Crystal, Symmetry, System, Functional, Result, experiment
ordered HgIn0.5Al0.5Cl2, "Cm, No. 8", -, DD-r²SCANH, calculated lowest direct band-gap energy E_dir 1.988 eV, -
LuLaO3, "R-3c, No. 167", -, WC, calculated lowest direct band-gap energy E_dir 3.783 eV, "LuLaO3 (Pnma): optical gap = 5.6 eV (at an unstated temperature, on a single crystal)"
ordered Sc0.2In0.4Ga0.4N, "Immm, No. 71", -, HSE06, calculated lowest direct band-gap energy E_dir 2.102 eV, -
Hf2ZrNi4As4, I-42m, -, HISS, calculated lowest direct band-gap energy E_dir 1.205 eV; harmonic mean of the directional hole effective masses 0.289 m0, -
ordered Ge0.2Si0.8C, "P3m1, No. 156", -, PBEsol, calculated lowest direct band-gap energy E_dir 2.897 eV, -
TaGaPb4O8, "Cmmm, No. 65", pressurized to 4 GPa, HSE06, calculated lowest direct band-gap energy E_dir 2.629 eV; harmonic mean of the directional hole effective masses 0.482 m0, -
GeSi5, "C222, No. 21", -, HSE06, calculated lowest direct band-gap energy E_dir 1.192 eV, -
CaPb3O4, "Cmmm, No. 65", -, PBE0, calculated lowest direct band-gap energy E_dir 0.808 eV, -
ordered CuBS0.5Se1.5, "P1, No. 1", -, HSE06, calculated lowest direct band-gap energy E_dir 2.413 eV, -
Ge2STe, R3m, -, GW (G0W0 from PBE), calculated lowest direct band-gap energy E_dir 0.341 eV, -
BaAlGeH, P3m1, -, HSE06@PBE, calculated lowest direct band-gap energy E_dir 1.621 eV, -
ordered Cd0.75Hg0.25S0.75Te0.25, "P3m1, No. 156", pressurized to 4 GPa, TPSSh, calculated lowest direct band-gap energy E_dir 0.185 eV, -
Pt4SnS3Se7, "P3m1, No. 156", -2.25% biaxial (0001) strain at constant perpendicular cell length, HSE06+D3, calculated lowest direct band-gap energy E_dir 1.249 eV; strain energy 16.09 meV/atom; avg. in-plane stress (+ = tension) -5.601 GPa, -
K2PdO2, Cmc21, -, HSE06, calculated lowest direct band-gap energy E_dir 3.406 eV; median ħω of optical transitions 7.646 eV, -
Mg3Sn4GeO8, Pm, at 1.5 GPa, HSE06, calculated lowest direct band-gap energy E_dir 1.330 eV, -
C34H44, "P-1, No. 2", pressurized to 4.5 GPa, GW (G0W0 from r²SCAN), calculated lowest direct band-gap energy E_dir 2.731 eV, -
YLuN2, P-3m1, "+2.4% biaxial strain in the (0001) plane, other dimensions held", SCAN0, calculated lowest direct band-gap energy E_dir 2.641 eV, -
TiSnPtS6, Cm, -, rev-vdW-DF2, calculated lowest direct band-gap energy E_dir 0.824 eV, -
PtHfSr2O6, "Fm-3m, No. 225", pressurized to 2.5 GPa, HSE06, calculated lowest direct band-gap energy E_dir 3.806 eV; median ħω of optical transitions 9.251 eV, -
Al5PSb4, I-4, -, HSE06, calculated lowest direct band-gap energy E_dir 2.152 eV; harmonic mean of the directional hole effective masses 0.253 m0, -
C3H3BrN2O3, "P21/m, No. 11", "biaxial ε∥ = -0.5%, (100) plane", HSE06+D3, calculated lowest direct band-gap energy E_dir 4.300 eV; strain energy 0.099 meV/atom; avg. in-plane stress (+ = tension) -0.125 GPa, -
In2Si2P3Br3, -, "nanosheet, lattice fixed to that of Al2Si2P3Br3", r²SCAN, calculated lowest direct band-gap energy E_dir 1.718 eV, -
ordered Sn0.625Ge0.375O, "P4mm, No. 99", "biaxial ε∥ = +0.75%, (001) plane", HSE06@PBE, calculated lowest direct band-gap energy E_dir 1.267 eV, -
CuC6F5, Cmcm, -, rev-vdW-DF2, calculated lowest direct band-gap energy E_dir 2.741 eV, -